Calculated properties

CuSiSO2 (space group Pmc21, orthorhombic) by LDA -> total magnetic moment per atom 0.00 Bohr magnetons per atom
CaScSeS (space group R3m) by r²SCAN -> crystal density 3.815 g/cm³, mean nearest-neighbor separation 2.716 Å, a 3.890 Å, lattice parameter c 19.54 Å, mean bond length between the Sc site and its 6 nearest neighbours 2.707 Å
CoPdSi (space group F-43m) by r²SCAN -> λ 0.148, conduction-electron mean free path at 300 K 18.11 nm
Al3AsSb2 (space group I-4m2, tetragonal), -3.6% (001) biaxial strain, out-of-plane dimension fixed by HSE06 -> theoretical band gap 1.51 eV
BaScSi (space group P4/nmm, tetragonal) by mBEEF -> cell volume per atom 29.4 Å³ per atom
CaLuS2 (space group R-3m, rhombohedral) by PBEsol -> ρ × λ (directional average) 15.84 10⁻¹⁶ Ω m², ρλ perpendicular to the c-axis 14.20 10⁻¹⁶ Ω m², ρ0 × λ (∥ c) 20.61 10⁻¹⁶ Ω m², Hill-averaged Poisson ratio 0.229, polycrystalline longitudinal sound velocity 5.239 km/s, transverse wave speed cT in a polycrystalline solid 3.107 km/s
Lu2Ga2SiGe3O14 (space group C2/m) by PBEsol -> ΔEf -2.30 eV per atom
GaAl3As2Bi2 (space group P3m1) by PBEsol -> incompressibility 53 GPa
Zr3Si5 (space group P-62m, hexagonal) by MACE-MPA-0 (machine-learned potential) -> minimum optical phonon frequency ω_min at the Γ point (imaginary modes negative) 112.7 1/cm
Rb2SrMgBi2 (space group P-4m2) by MS-B86bl -> cell volume per atom 43.8 Å³ per atom
In2BP3 (space group I-4m2, tetragonal), ε_[001] = +3%, uniaxial by PET-OMAD-S (machine-learned potential) -> cell volume per atom 20.2 Å³ per atom
Zr2TaIr (space group Cmmm, orthorhombic) by PBEsol -> theoretical band gap 0.00 eV
Sc2CuO4 (space group P4/ncc) by PBEsol (remark: not the ground state) -> incompressibility 162 GPa
PbCdSn2Se4 (space group C2/m, monoclinic), biaxial ε∥ = +3%, (010) plane by r2SCAN+rVV10 -> energy difference ΔE with respect to the unstrained lattice 12.50 meV atom⁻¹, mean in-plane stress (negative in compression) 2.374 GPa
CdHgS2 (space group R3m, rhombohedral) by AM05 -> cell volume per atom 25.4 Å³ per atom
TiZn5 (space group Cmmm, orthorhombic) by r²SCAN -> minimum optical phonon frequency ω_min at the Γ point (imaginary modes negative) 115.0 1/cm
MnRu2Bi (space group Fm-3m, cubic) by r²SCAN -> crystal density 12.19 g/cm³, mean nearest-neighbor separation 2.742 Å, a 6.333 Å, mean bond length between the Bi site and its 8 nearest neighbours 2.742 Å
scandium phosphate (space group P2/c, monoclinic) by vdW-DF3-opt1 -> mh* (harmonic average over directions) 1.940 m0
Pt5Al3 (space group Cmmm, orthorhombic) by PET-OMat-S (machine-learned potential) -> minimum optical phonon frequency ω_min at the Γ point (imaginary modes negative) 37.36 1/cm
Ba2PtO4 (space group Pbam, orthorhombic) by PBEsol -> transverse wave speed cT in a polycrystalline solid 2.022 km/s, θD^el 269.8 K
LuGeS (space group P4/nmm) by HSE06 -> theoretical band gap 0.00 eV
post-perovskite magnesium metagermanate by revPBE0 -> cell volume per atom 9.2 Å³ per atom [experiment: MgGeO3 (C2/c): volume = 10.88 Å³/atom (293 K, diffraction)]
BeHgCd2S4 (space group R3m, rhombohedral) by PBEsol (remark: doubtful) -> average high-frequency dielectric constant 7.085, orientationally averaged refractive index in the long-wavelength limit 2.662
CsBe4P3 (space group P4/mmm, tetragonal) by LDA -> mh* (harmonic average over directions) 0.307 m0
In3Al2Sb5 (space group I-4m2) by MS-PBEl -> cell volume per atom 33.2 Å³ per atom
Y3Zn2Ga (space group P4/mmm, tetragonal) by LDA -> cell volume per atom 21.1 Å³ per atom
TiRu3 (space group Pm-3m, cubic) by r2SCAN-L -> cell volume per atom 14.2 Å³ per atom
Sn3GeSi10 (space group R3m, rhombohedral) by r²SCAN -> ΔEf 0.12 eV per atom
ScInBiO2 (space group I4mm, tetragonal), biaxial ε∥ = +2.4%, (001) plane by r²SCAN -> a 3.821 Å, lattice parameter c 12.95 Å, crystal density 7.041 g/cm³, mean nearest-neighbor separation 2.365 Å, shortest center-to-vertex distance in the Bi coordination polyhedron 3.374 Å, perpendicular strain ε⊥ along the (001) normal -1.417 %
copper zinc germanium selenide (space group I-4, tetragonal) by SevenNet-l3i5 (machine-learned potential) -> incompressibility 59 GPa
AgAsN2 (space group I-42d) by PBEsol (remark: doubtful: the gap is so narrow that the bands may be inverted) -> mh* (harmonic average over directions) 1.230 m0
ZrSe2I2 (space group C2/m, monoclinic) by HSE06+D3(BJ) -> theoretical minimum direct energy gap 1.808 eV, mh* (harmonic average over directions) 0.988 m0, Hill shear modulus 14.44 GPa, Hill-averaged Young's modulus 35.94 GPa, Hill-averaged Poisson ratio 0.245